First-principles data

With r²SCAN+U, we obtain for potassium hexafluoromolybdate(III) (space group Fm-3m) (remark: the magnetic order is undecided) a highest magnetic moment on any atom of 1.73 Bohr magnetons, a Js of 0.19 T and a FM stabilisation energy against the most favourable competing order of 0.0 meV per magnetic atom.

With DFT (r2SCAN), we obtain for NiAs-type RhBi (space group P63/mmc) a ΔEf of -0.18 eV per atom.

Calculations on La3Co2Os6B6 (space group Fmmm) with DFT (r2SCAN) yield a volume of 13.6 Å³/atom.

With DFT (r2SCAN), we obtain for K4MnO4I (space group P3m1) a density ρ of 2.91 g cm⁻³, an energy relative to the most stable decomposition products of 68 meV atom⁻¹ and an E_coh per atom of 3.72 eV per atom.

Calculations on Cs3NiO2(O2)2 (space group P1) with r²SCAN+U yield an energy relative to the most stable decomposition products of 13 meV atom⁻¹.

With DFT (r2SCAN), we obtain for CsBaSF (space group P4/nmm) a density ρ of 4.33 g cm⁻³, an energy relative to the most stable decomposition products of 39 meV atom⁻¹ and an E_coh per atom of 4.24 eV per atom.

With DFT (r2SCAN), we obtain for SrCaCu2O4 (space group P4/mmm) a volume of 12.4 Å³/atom.

Calculations on A15 Zr3Au (space group Pm-3n) with DFT (r2SCAN) yield a density ρ of 9.35 g cm⁻³, an energy relative to the most stable decomposition products of -37 meV atom⁻¹, an E_coh per atom of 5.50 eV per atom and a DOS at the Fermi level of 0.92 per eV per atom.

Calculations on CaRhAs (space group Pnma) with DFT (r2SCAN) yield a volume of 18.7 Å³/atom.

With r²SCAN+rVV10, we obtain for LiSr2Be2N3 (space group Immm) a volume of 14.6 Å³/atom.

With DFT (r2SCAN), we obtain for K3W4O13 (space group I4/mmm) a volume of 12.8 Å³/atom.

With DFT-PBE, we obtain for PbMnTeO6 (space group P312) a net magnetization of 0.00 μ_B/atom.

With DFT (r2SCAN), we obtain for Cu3Ru4O12 (space group P-1) a ΔEf of -0.93 eV per atom.

With DFT (r2SCAN), we obtain for La3SiBi2 (space group C2/m) a volume of 33.6 Å³/atom.

With r²SCAN+D4, we obtain for H4P2O3 (space group P1) a net magnetization of 0.00 μ_B/atom.

Experimentally, Ga1.5Fe0.5O3 (alloy, C2/m) has a smallest direct gap of 3.68 eV (film, doped, optical transmission). With hybrid DFT (HSE06), we obtain for FeGa3O6 (space group Pm) a calculated minimum vertical gap between the valence and conduction bands of 3.47 eV.